Calculated properties

crystal, space group, case, functional, result, experiment
tetragonal Fe9ZnGe2, "P4/mmm, tetragonal", -, r²SCAN, volume per atom 12.1 A^3/atom, -
tetragonal Ta5Mn3(210) surface, "P-4m2, tetragonal", -, r²SCAN, surface energy per unit area 2.48 J m⁻², -
rhombohedral YB, "R-3m, rhombohedral", -, r2SCAN+rVV10, ρ 4.85 g/cm3; energy above the lowest-energy combination of other phases 60 meV/atom; cohesive energy (E_coh) 5.75 eV atom⁻¹, -
monoclinic Na2Lu2B2TeO10(100) surface, "P21/c, monoclinic", -, r²SCAN, surface energy per unit area 0.93 J m⁻², -
rock-salt yttrium monosulfide, "Fm-3m, cubic", -, r²SCAN, 300 K resistivity of 8-nm-wide square nanowires calculated with the r²SCAN functional 32.9 μΩ cm, -
rhombohedral Sc2BiTe, "R-3m, rhombohedral", -, r2SCAN+rVV10, bulk modulus B 67 GPa, -
monoclinic K4Fe2O5, "P21/c, monoclinic", -, HSE, calculated bandgap 4.20 eV, -
Ti3O5, Cmcm, -, r²SCAN, calculated bandgap 0.00 eV, "Ti3O5 (C2/m): band gap 0.3 eV (single crystal, 295 K, onset of optical conductivity from polarized reflectivity)"
triclinic Cu5Au4Al, "P-1, triclinic", -, r²SCAN, magnetization M 0.00 μB/atom, -
Li2CdGeO4, Pmn21, -, HSE, calculated bandgap 4.17 eV, -
triclinic Cu2ZnSiSeS3, "P1, triclinic", temperature: 300, r²SCAN, lattice thermal conductivity κL in the c direction at 300 K from the phonon BTE with the r2SCAN functional 5.53 W m-1 K-1, -
cubic perovskite strontium germanate, -, -, r²SCAN, formation energy -2.44 eV atom⁻¹, -
tetragonal Cs4Pt3Hg10, "I4/mmm, tetragonal", -, r²SCAN, magnetization M 0.00 μB/atom, -
Re2N, P-31m, -, r²SCAN, shear modulus G 173 GPa; Young's modulus 446 GPa, -
orthorhombic Sc4Pd2In5, "Pbam, orthorhombic", NM calculation, r²SCAN, ρ 6.89 g/cm3; cohesive energy (E_coh) 3.94 eV atom⁻¹; Fermi-level density of states 0.564 per eV per atom, -
monoclinic Th2CI3(40-1) surface, "C2/m, monoclinic", -, r²SCAN, surface energy per unit area 0.06 J m⁻², -